{"compound": "tetragonal Sn5As4P(001)", "space_group": "No. 139", "system": "14.2 Å film", "method": "hybrid DFT (HSE06)", "calculated energy gap [eV]": 0.00}
{"compound": "Cd5Se4Te", "space_group": "I-4", "system": "(100) surface, 4.9 Å film", "method": "r²SCAN+D3(BJ)", "calculated energy gap [eV]": 1.73, "experiment": "CdSe0.8Te0.2 (alloy, P63mc): band gap = 1.56 eV (film, optical absorption)"}
{"compound": "monoclinic Bi2STeI2", "space_group": "No. 6", "method": "GLLB-SC", "calculated energy gap [eV]": 2.37}
{"compound": "NiCu2Sn4", "space_group": "C2/m", "system": "(010) surface, 4.1 Å film", "method": "DFT (r2SCAN)", "calculated energy gap [eV]": 0.00}
{"compound": "monoclinic Ni4Pt3Co2(100)", "space_group": "No. 12", "system": "10.4 Å film", "method": "HISS", "calculated energy gap [eV]": 0.00}
{"compound": "trigonal Al3AgTi2", "space_group": "No. 156", "method": "hybrid DFT (HSE06)", "calculated energy gap [eV]": 0.00}
{"compound": "Ba2CoN2", "space_group": "C2/m", "system": "(010) surface, 11.2 Å film", "method": "vdW-DF-cx", "calculated energy gap [eV]": 0.00}
{"compound": "Fr4Na3LiTe4", "space_group": "I-42m", "method": "DFT (r2SCAN)", "calculated energy gap [eV]": 2.24}